Simulation summary

formula; space group; case; functional; remark; net moment [μB/atom]; lab value
CoNi₂(001) surface; Immm; 14.7 Å thick; HSE06; doubtful: the cells may be in different spin or electronic states, so their differences needn't come from the stated change; 1.19; -
CdCl2-type CoCl₂; -; -; mTASK; -; 1.00; -
BaVN₃(100) surface; Cmcm; 6.4 Å thick; PBEsol; -; 0.14; -
Rh₃Ni₄; -; (001)-oriented film, thickness ≈ 12 Å, indexed as {100} in the underlying cubic cell, Ru substituted for the outermost Rh; HISS; -; 1.34; -
La₂FeMoCu₂Al₁₀; C2; -; WC; doubtful; 0.06; -
Fe2IrRh6; C2/m; (001) surface, 12.9 Å film; HSE06; -; 1.06; -
La₂MnNiO₆; P2₁/c; -; BEEF-vdW; -; 0.50; saturation moment per atom 0.42 μB (polycrystal, magnetization at 5 K)
NiBiO₄(110) surface; I4₁md; 9.5 Å thick; HSE06; -; 0.17; -
brannerite UTi₂O₆(110) surface; -; 6.8 Å thick; r2SCAN; -; 0.22; -
CoPd₂Pt; R3m; -; PBEsol; -; 0.73; -
γ-MnSe(101̄0) surface; -; 7.2 Å thick; HSE06; not the ground state; 2.50; -
Mn₂ZrGe₂(100) surface; I4/mmm; 7.5 Å thick; PBEsol; -; 0.81; -
MgTbNi; Cmcm; -; PBEsol+SOC; -; 2.01; -
TbRu₂P₂; I4/mmm; -; r2SCAN; -; 1.22; -
Zn2Al2InMnS8; C2/m; -; OFR2; -; 0.29; -
RhPtNi₂(110) surface; P4mm; 5.7 Å thick; PBEsol; doubtful; 0.54; -